compound, symmetry, system, functional, atomic volume [A^3/atom], measured
Mo, I4/mmm, -, r2SCAN meta-GGA, 16.0, Mo (Im-3m): volume = 15.59 Å³/atom (diffraction)
CoCuIn2, P-6m2, at 6 GPa, DFT (PBEsol), 15.5, -
Ba₂TiTaO₆ (barium titanium tantalum oxide), P4/mmm, -, DFT (PBE), 13.7, -
β-Ga2Se3, Cc, -1.5% biaxial strain in the (100) plane, DFT (PBE), 25.5, unstrained Ga2Se3 (Cc): volume = 24.56 Å³/atom (diffraction)
Ir₃GdB₃Si, P6₃/m, -, PBE+U, 13.0, -
intermetallic GdCu₄Ga₈, Fmmm, -, PBE+U, 16.1, -
Ti₃CN₂, P-3m1, -, MS2, 9.7, -
BiSbTe₃, P3m1, +4.5% uniaxial strain along [11-20], r²SCAN+D3(BJ), 34.2, -
Ir₂PtNiSi₄ (iridium platinum nickel silicide), Amm2, -, DFT (PBEsol), 13.1, -
Zn₄CdS₄Se, R3m, +0.75% biaxial strain in the (0001) plane, PET-MAD-S 1.6 (machine-learned potential), 21.5, -
Cd₆S₃Se₂Te, Cm, +1% uniaxial strain along [100], DFT-LDA, 26.6, -
HfZrN2, Pmma, -2.4% biaxial strain in the (010) plane, r2SCAN meta-GGA, 11.4, -